DFT results

- intermetallic MoCoFe₂ (P4/mmm, no. 123): r2SCAN (remark: doubtful) cell volume per atom 12.1 Å³ per atom
- intermetallic Ir₂HgGa (P4₂/mmc, no. 131): PET-OMAD-S (machine-learned potential) cell volume per atom 15.3 Å³ per atom
- VW₃S₃Se₅ (P3m1, no. 156): rev-vdW-DF2 cell volume per atom 19.3 Å³ per atom
- hexagonal yttrium disilicide: SevenNet-l3i5 (machine-learned potential) cell volume per atom 19.3 Å³ per atom; vs observed: volume 17.53 Å³/atom (diffraction)
- Fe2Rh5Cu (I4/mmm): MACE-MPA-0 (machine-learned potential) cell volume per atom 13.7 Å³ per atom
- C₆H₁₆ClIN₂Zn (C2/c, no. 15), at 2 GPa: rVV10 cell volume per atom 9.4 Å³ per atom; vs observed: C6H16ClIN2Zn (C2/c) at ambient pressure: volume 10.90 Å³/atom (100 K, diffraction)
- Sn₇S₂Se₂Te₃ (R-3m, no. 166), +1.2% biaxial strain in the (0001) plane: SG4 cell volume per atom 27.2 Å³ per atom
- calcium orthostannate (Pbam, no. 55), -1.5% biaxial strain in the (010) plane: LAK cell volume per atom 13.1 Å³ per atom; vs observed: unstrained Ca2SnO4 (Pbam): volume 13.02 Å³/atom (diffraction)
- post-perovskite iron sesquioxide (Cmcm, no. 63), -1.2% biaxial strain in the (010) plane: PBEsol (remark: doubtful) cell volume per atom 8.5 Å³ per atom; vs observed: unstrained Fe2O3 (R-3c): volume 10.06 Å³/atom (diffraction)
- HfIrSi (hafnium iridium silicide) (P-62m, no. 189): MACE-MPA-0 (machine-learned potential) cell volume per atom 15.8 Å³ per atom
- NbBi₆O₁₂ (niobium bismuth oxide) (R-3, no. 148): SevenNet-l3i5 (machine-learned potential) cell volume per atom 15.6 Å³ per atom
- intermetallic Be₅Fe (F-43m, no. 216): r2SCAN cell volume per atom 8.4 Å³ per atom
- K₃TaSeTe₃ (R3m, no. 160), +0.5% uniaxial strain along [0001]: HSE06 cell volume per atom 38.8 Å³ per atom
- potassium tantalum oxide (Fd-3m, no. 227): LAK cell volume per atom 15.1 Å³ per atom; vs observed: KTaO3 (Pm-3m): volume 12.69 Å³/atom (298 K, diffraction)
- double perovskite LiLa₂RuO₆, +2% uniaxial strain along [100]: PBEsol cell volume per atom 12.1 Å³ per atom; vs observed: unstrained LiLa2RuO6 (P21/c): volume 12.20 Å³/atom (diffraction)
- Ca2CoO3Br (P4/nmm): r2SCAN+D3(BJ) cell volume per atom 14.5 Å³ per atom
- CaCoRh₄P₂ (calcium cobalt rhodium phosphide) (Immm, no. 71): PET-OMat-S (machine-learned potential) cell volume per atom 14.9 Å³ per atom
- Lu₄Sc₂IrO₁₂ (lutetium scandium iridium oxide) (P1, no. 1): r2SCAN cell volume per atom 12.3 Å³ per atom
- Sr₄Zr₃O₁₀ (strontium zirconium oxide) (I4/mmm, no. 139): rigid-ion Morse (force field) cell volume per atom 15.0 Å³ per atom
- W3MoO12 (Pmmm), -0.8% biaxial strain in the (010) plane: PET-MAD-S 1.6 (machine-learned potential) cell volume per atom 13.5 Å³ per atom
- intermetallic In₃SnBi (P2₁/m, no. 11): PBEsol cell volume per atom 27.2 Å³ per atom
- NbRu5CoAl5 (I-4m2), at 12 GPa: r2SCAN cell volume per atom 12.8 Å³ per atom
- C₅H₃Cl₂HgI₂As (C2/c, no. 15): r2SCAN+D3(BJ) cell volume per atom 21.6 Å³ per atom
- intermetallic CuPtNi₂Al₂ (Amm2, no. 38), +1.6% uniaxial strain along [001]: PET-OMat-S (machine-learned potential) cell volume per atom 12.8 Å³ per atom